Simulation summary

Calculations on orthorhombic barium yttrium cobalt oxide (BaY2CoO5) (space group Imm2) with r²SCAN+U yield a calculated direct gap Eg^dir of 2.45 eV.

With HSE06, we obtain for rhombohedral ordered LiTa0.25Nb0.75O3 (space group R3) a calculated energy gap of 5.04 eV. As measured, LiTa0.25Nb0.75O3 (alloy, R3c) has a band gap of 4.1 eV (diffuse reflectance).